Simulation summary

Task: estimate the PBE result for ordered GaTe<sub>0.5</sub>Se<sub>0.5</sub> in P4<sub>2</sub>/mcm.
Answer: volume per atom 26.3 Å³/atom

Task: estimate the r²SCAN result for Al<sub>8</sub>MoTi<sub>3</sub> in Imm2 (-3% isotropic strain within the (001) plane).
Answer: volume per atom 14.9 Å³/atom

Q: What does PBE give for InKTe<sub>2</sub> in I4/mcm (+1.5% isotropic strain within the (110) plane)?
A: The volume per atom is 37.0 Å³/atom.
Experiment gives unstrained InKTe2 (I4/mcm) a volume of 33.53 Å³/atom (diffraction).

Task: estimate the MACE-MPA-0 (machine-learned potential) result for Fe (elemental iron) in I4/mmm (+2.4% isotropic strain within the (001) plane).
Answer: volume per atom 10.6 Å³/atom
Experimentally, unstrained Fe (Im-3m) has a volume of 11.70 Å³/atom (8 K, diffraction).

Q: What does PBE give for ScGaN2 in R-3m (-0.5% biaxial strain in the (10-10) plane)?
A: The volume per atom is 10.6 Å³/atom.

Task: estimate the PBE result for Na2TeCl3Br3 in R3m.
Answer: volume per atom 33.4 Å³/atom

Q: What does r2SCAN+D4 give for Se in P3121 (remark: doubtful: it relaxed to a cell whose proportions differ from the given one's by over 8%)?
A: The volume per atom is 27.3 Å³/atom.
Experimentally, it has a volume of 27.26 Å³/atom (diffraction).

Q: What does PBEsol give for AuIn2 in Fm-3m (+1% biaxial strain in the (001) plane)?
A: The volume per atom is 23.3 Å³/atom.
Experiment gives unstrained AuIn2 (Fm-3m) a volume of 22.91 Å³/atom (diffraction).

Task: estimate the r²SCAN result for WTaSi<sub>2</sub>C<sub>4</sub> in P3m1 (-0.8% isotropic strain within the (0001) plane).
Answer: volume per atom 11.8 Å³/atom

Task: estimate the LDA result for ordered In<sub>0.5</sub>Ga<sub>0.5</sub>N in P3m1 (ordered P3m1 structure with 50% unlike-atom pairs).
Answer: volume per atom 13.1 Å³/atom

Task: estimate the r2SCAN+D3(BJ) result for CuC<sub>5</sub>N<sub>3</sub>H<sub>4</sub>S in P2<sub>1</sub> (at 6 gigapascals).
Answer: volume per atom 9.3 Å³/atom
When CuC5N3H4S (P21) at ambient pressure is measured, the volume is 12.08 Å³/atom (293 K, diffraction).

Q: What does r2SCAN+D3(BJ) give for Ga8Se7S in Pm?
A: The volume per atom is 24.1 Å³/atom.

Task: estimate the PET-OMat-S (machine-learned potential) result for ordered W<sub>0.75</sub>Mo<sub>0.25</sub>Ge<sub>0.5</sub>Si<sub>1.5</sub> in C2/m (-3% isotropic strain within the (100) plane).
Answer: volume per atom 13.5 Å³/atom

Q: What does PET-OMAD-S (machine-learned potential) give for alpha-Ti in P63/mmc?
A: The volume per atom is 16.7 Å³/atom.
Measurements on Ti (P63/mmc) find a volume of 17.64 Å³/atom (diffraction).

Q: What does PET-OMat-S+D3(BJ) (machine-learned potential) give for GeSi<sub>2</sub>N<sub>4</sub> in P2<sub>1</sub>/m (+1.6% [010] uniaxial strain)?
A: The volume per atom is 11.2 Å³/atom.

Q: What does LDA give for In<sub>2</sub>ScYN<sub>4</sub> in Cm?
A: The volume per atom is 12.4 Å³/atom.

Task: estimate the SevenNet-0 (machine-learned potential) result for ZnAl2O4 spinel in Fd-3m (+1.2% biaxial strain in the (001) plane).
Answer: volume per atom 9.9 Å³/atom
In experiments on unstrained ZnAl2O4 (Fd-3m), the volume is 9.44 Å³/atom (diffraction).

Q: What does SCAN give for PtCs<sub>2</sub>C<sub>2</sub> in P-3m1 (+1.5% [0001] uniaxial strain)?
A: The volume per atom is 29.2 Å³/atom.
As measured, unstrained PtCs2C2 (P-3m1) has a volume of 28.71 Å³/atom (diffraction).

Q: What does GFN1-xTB (tight binding) give for Ga5P4As in Cm?
A: The volume per atom is 22.8 Å³/atom.

Task: estimate the PET-OMat-S+D3(BJ) (machine-learned potential) result for WCu<sub>2</sub>S<sub>2</sub>Se<sub>2</sub> in Fmm2 (+1.6% [010] uniaxial strain).
Answer: volume per atom 21.5 Å³/atom

Task: estimate the PBE result for NiCoSi<sub>4</sub> in R-3m.
Answer: volume per atom 13.0 Å³/atom

Q: What does PBEsol give for Hf8C3N3 in Cm (Cm order with 50% unlike pairs)?
A: The volume per atom is 13.4 Å³/atom.

Q: What does PBE give for Pt<sub>5</sub>IrGeSi<sub>5</sub> in Pm?
A: The volume per atom is 14.9 Å³/atom.

Q: What does PBE give for ZrSi<sub>3</sub>O<sub>8</sub> in P3?
A: The volume per atom is 19.1 Å³/atom.